r2SCAN+rVV10 with independent particles and HSE06's gap, where absorption reaches 1 per μm predicts that monoclinic TlGaSe$_2$ (at the r2SCAN+rVV10 geometry) (remark: by direct transitions alone, 0.43 eV above the indirect gap) has a calculated E$_g$^opt of 2.24 eV. Experimentally, it has a band gap of 1.95 eV (monoclinic, indirect).
PBE+D3 gives Ag2 K1 S3 Sb1 (P-1) an atomic volume of 23.9 Å³ per atom. In the lab, it shows a volume of 24.70 Å³/atom (293 K, diffraction).
vdW-DF-cx predicts that As1 Gd1 (Fm-3m) has a net magnetic moment μ of 3.50 μB per atom.
revPBE+D3 gives Ni1 Sc1 (Pm-3m) an atomic volume of 15.0 Å³ per atom. In the lab, it shows a volume of 15.94 Å³/atom (diffraction).
revPBE+D3 predicts that Ba2 O6 Ta1 Yb1 (Fm-3m) has a formation energy per atom of -3.02 eV atom⁻¹.
G₀W₀@HSE06 gives Pb5S2I6 (C2/m) (on the r2SCAN+rVV10 structure) a calculated direct band gap of 2.90 eV. As measured, it has an optical gap of 2.0 eV (single crystal, 298 K, approximate value, reflectance).
PBE0 gives double perovskite Cs2NaFeCl6 (Fm-3m) (remark: in its own antiferromagnetic order) a net magnetic moment μ of 0.00 μB per atom.
vdW-DF3-opt2 gives B1 PbTe (remark: without LO-TO splitting) an ω$_{max}$(Γ) of 40 cm^-1. As measured, it has a highest zone-centre phonon of 31.7 cm⁻¹ (a transverse optical mode, at 300 K).
B3LYP predicts that Mn1 O4 Pb2 (P-42$_1$c) has a unit-cell parameter a of 13.170 Å and a lattice parameter c of 5.192 Å. Measurements on it find a = 12.773, c = 5.142 Å (diffraction).
revTPSS gives delta-CsPbI3 (Pnma) a formation energy per atom of -1.07 eV atom⁻¹. In experiments on it, the formation enthalpy is -538.9 kJ/mol, or -1.117 eV/atom (solution calorimetry in DMSO).
revPBE+D3 gives scheelite-type CaMoO$_4$ (I4$_1$/a) a unit-cell parameter a of 5.243 Å and a lattice parameter c of 11.495 Å. When CaMoO4 (I41/a) is measured, a = 5.23, c = 11.44 Å.
BLYP gives C14 Laves phase NbFe$_2$ a spin moment per Nb atom of 0.12 μ_B and a spin moment per Fe atom of 1.69 μ_B.
HSE06+D3 gives rutile-type OsO$_2$ a calculated band gap of 0.44 eV.
LAK predicts that CaI2 (P-3m1) has an atomic volume of 42.2 Å³ per atom.
rev-vdW-DF2 predicts that A15 Nb$_3$Ge has a unit-cell parameter a of 5.134 Å. Experimentally, Nb3Ge (Pm-3n) has a = 5.168 Å (cubic, X-ray diffraction).
PET-MAD, Reuss's bound at 300 K, on a structure that the potential relaxed and DFT didn't gives mullite-type Bi$_2$Ga$_4$O$_9$ an incompressibility of 92 GPa. Experimentally, it has a bulk modulus of 102 GPa (synchrotron powder XRD in diamond anvil cell).
AM05 gives chalcopyrite ZnSiP2 (I-42d) a C$_{33}$ of 141 GPa, a C$_{44}$ of 72.3 GPa and a C$_{66}$ of 70.7 GPa.
revPBE+D3 gives fluorite-type BaF$_2$ an electronic dielectric constant of 2.32. Experimentally, it has an electronic permittivity of 2.16.
PBE+D3 gives S4 Tl3 V1 (I-43m) a formation energy per atom of -0.61 eV atom⁻¹.
HSE06 predicts that I3 Pb1 Tl1 (Cmcm) has a formation energy per atom of -0.74 eV atom⁻¹.
BEEF-vdW gives orthorhombic ZnSb (Pbca) an incompressibility of 41 GPa. Experiment gives it a bulk modulus of 54.8 GPa (roughly, at 300 K, from ultrasonic elastic constants).
PBE gives w-InN an isotropic shear modulus of 53.4 GPa, an orientation-averaged Young's modulus of 140 GPa, an isotropic Poisson ratio ν of 0.308, a C$_{11}$ of 200 GPa, a C$_{12}$ of 92.6 GPa and a C$_{13}$ of 75.8 GPa. Experimentally, InN (P63mc) has a C12 of 104 GPa (wurtzite, 300 K). Experimentally, InN (P63mc) has a C11 of 225 GPa (film, grazing-incidence inelastic x-ray scattering) and a C13 of 108 GPa (film, grazing-incidence inelastic x-ray scattering).
revPBE+D3 gives wurtzite ZnO a C$_{33}$ of 200 GPa, a C$_{44}$ of 32.7 GPa and a C$_{66}$ of 35.3 GPa. In experiments on it, the C33 is 211 GPa, the C44 is 42.5 GPa (hexagonal (6mm), single crystal) and the C66 is 44.29 GPa (wurtzite).
PBE0 gives m-LaNbO$_4$ an ε(0) of 23.8. Experimentally, it has a static permittivity of 19.3 (powder, microwave dielectric measurement).